Computed values

GGA-PBE gives In₂GaSb₃(010) (Imm2, #44) (slab thickness = 6.9 Å) an avg. NN distance r_NN of 2.780 Å, a film thickness (nucleus to nucleus) of 4.973 Å and a minimum distance between any two atoms of 2.733 Å.
GGA-PBEsol gives a bismuth substitutional on arsenic (Bi(As)) (site 1 of 4) in Ga₅PAs₄ (R3m, #160) (25% Bi doping) a lattice parameter along the a axis of 4.056 Å, a length of lattice vector c of 50.13 Å, an average of the 4 shortest interatomic distances from the doping site of 2.654 Å and a volume change per atom of 7.524 %.
SevenNet-0 (machine-learned potential) predicts that a neutral hydrogen interstitial (Hᵢ) in MgRuN₂ (R3m, #160) (28-atom supercell, elemental reference states) has an E_form of -0.74 eV.
r2SCAN+rVV10 gives WMoS₄ (Pmmn, #59) (remark: doubtful: it includes the strain energy of another functional's geometry) a formation energy from the elements of -1.02 eV/atom.
GLLB-SC predicts that CsPbI₂Br perovskite (P4/mmm, #123) has a conduction-band effective mass of 0.20 mₑ.
GGA-PBEsol predicts that D03-ordered triiron aluminide has a D(E) averaged from about 0.4 eV below to about 0.4 eV above E_F of 0.969 states/eV per atom, a spin polarisation in the vicinity of the Fermi level of -25.29 % and a highest spin moment of any atom of 2.337 Bohr magnetons. Experimentally, Fe3Al (Fm-3m) has an ordered moment of 1.46 μB (D03, for Fe, Fe1 site).
PBE+D3(BJ) gives BAlN₂(112̄0) (P3m1, #156) (slab thickness = 5.7 Å) an E_vac − E_VBM of 5.06 eV.
GGA-PBEsol gives an aluminum substitutional on germanium (Al(Ge)) in Ni₂GeO₄ (nickel germanate) (I4₁/amd, #141) (1-in-4 replacement) a total magnetization of the cell of 15 Bohr magnetons and a highest spin moment of any atom of 1.499 Bohr magnetons.
GGA-PBE gives InAlPBi (Pm, #6) a calculated ε(lowest unoccupied) − ε(highest occupied) of 0.000 eV.
PBE0@PBE gives the (11-20) surface of Al2AsSb (R3m) (10.6 Å film) a calculated smallest valence-to-conduction band gap at the same k-point of 2.250 eV.
GGA-PBEsol gives the (11-20) surface of MgCd4Se3Te2 (R3m) (4.4 Å film) a surface formation energy of 0.27 J/m^2.
optB88-vdW predicts that a neutral tungsten vacancy (V(W)) in WMoGe₂Si₂ (P4mm, #99) (periodic cell with 24 atoms) has a D(E) averaged from about 0.4 eV below to about 0.4 eV above E_F of 0.245 states/eV per atom.
MACE-MPA-0 (machine-learned potential) gives a neutral oxygen interstitial (Oᵢ) in NbSeTe (P6̄m2, #187) (24-atom supercell, elemental reference states) (remark: doubtful: it includes the strain energy of another functional's geometry) an E_form of -1.92 eV.
GGA-PBE predicts that K₂MgCrF₆ (I4/mmm, #139) (remark: doubtful: the cell and its end members may not have kept one structure) has a mixing enthalpy with respect to C2/m KCrF₃ and C2/m KMgF₃ of 10.82 meV atom⁻¹.
GGA-PBE predicts that NbWMo (Fmm2, #42) has a D(E) averaged from about 0.2 eV below to about 0.2 eV above E_F of 0.496 states/eV per atom and a mean carrier speed at the Fermi energy of 7.768 10⁵ m/s.
PET-OMat-S (machine-learned potential) gives a neutral Al interstitial in SrAl2Si2 (P-3m1) (30-atom cell, from the pure elements) an E_form of 0.68 eV.
GGA-PBE predicts that FeGa₃ (iron trigallide) (P4₂/mnm, #136) has a cell volume per atom of 16.1 Å^3/atom. Experiment gives it a volume of 16.07 Å³/atom (diffraction).
GGA-PBEsol predicts that SnSi₃C₂Ge₂ (R3m, #160) has a D(E) averaged from about 0.4 eV below to about 0.4 eV above E_F of 0.134 states/eV per atom.
GGA-PBEsol gives an arsenic substitutional on silicon (As(Si)) (next to 5 Co and 3 Fe) in Fe₃Co₃Si₂ (R3m, #160) (25% As doping) a lattice parameter along the a axis of 3.937 Å, a length of lattice vector c of 19.35 Å, an average of the 8 shortest interatomic distances from the doping site of 2.434 Å and a volume change per atom of 1.661 %.
GGA-PBE predicts that a neutral Os vacancy in CsOs2O6 (I41/amd) (36-atom cell) has an average displacement of first-nearest-neighbor atoms away from the defect site of 0.162 Å and a max. displacement of host atoms of 0.279 Å.
GGA-PBEsol gives the (11-20) surface of MgZnPI (P3m1) (6.4 Å film) an avg. NN distance r_NN of 2.402 Å, a film thickness (nucleus to nucleus) of 4.713 Å and a minimum distance between any two atoms of 2.188 Å.
PBE+D3(BJ) predicts that a sheet of 1T-Nb₂CS₂ (2L) has a vacuum work function of 5.55 eV.
GGA-PBEsol gives the (100) facet of ZrTiO₄ (zirconium titanate) (C2/m, #12) (slab thickness = 6.1 Å) a surface formation energy of 0.61 J/m^2.
rev-vdW-DF2 gives a sheet of WS₃ (tungsten trisulphide) (P4/ncc, #130) (1 layer thick) a cleavage energy E_cl of 0.30 J/m^2.
WC predicts that BeGeAs₂(112̄0) (R3m, #160) (slab thickness = 5.7 Å) has a vacuum work function of 5.28 eV.
DFT-LDA predicts that epsilon-iron(0001) (slab thickness = 9.5 Å) (remark: doubtful) has an avg. NN distance r_NN of 2.313 Å, a film thickness (nucleus to nucleus) of 7.504 Å and a minimum distance between any two atoms of 2.299 Å.
GGA-PBEsol gives a rubidium substitutional on barium (Rb(Ba)) in C15 Laves phase BaRh₂ (1-in-8 replacement) a D(E) averaged from about 0.4 eV below to about 0.4 eV above E_F of 1.491 states/eV per atom.
PBE+D3 gives Cd₃F₂Br₂Cl₂ (Fmmm, #69) (remark: doubtful: the cell and its end members may not have kept one structure) a mixing enthalpy with respect to I4/mmm Cd₃F₂Br₄ and I4/mmm Cd₃F₂Cl₄ of -1.618 meV atom⁻¹.
r2SCAN+rVV10 gives Mg3TeO6 (R-3) a cell volume per atom of 10.9 Å^3/atom.
PET-MAD-S 1.6+D3(BJ) (machine-learned potential) gives Al₂In₂GaAs₅ (Pm, #6) an isotropic shear modulus μ (Hill approximation) of 33.00 GPa, an isotropic Young's modulus in the Voigt–Reuss–Hill (VRH) scheme of 84.47 GPa, a maximum zone-centre vibrational frequency of the computational cell of 362.8 cm^-1 and a mixing enthalpy with respect to R3m In₄GaAs₅ and R3m Al₄GaAs₅ of 7.478 meV atom⁻¹.
GGA-PBE predicts that the (100) surface of NiAl5 (Cmmm) (5.9 Å film) has an avg. NN distance r_NN of 2.657 Å, a film thickness (nucleus to nucleus) of 4.198 Å and a minimum distance between any two atoms of 2.472 Å.
PET-OMat-S (machine-learned potential) gives CdZnSeTe(112̄0) (R3m, #160) (slab thickness = 8.4 Å) a surface formation energy of 0.11 J/m^2.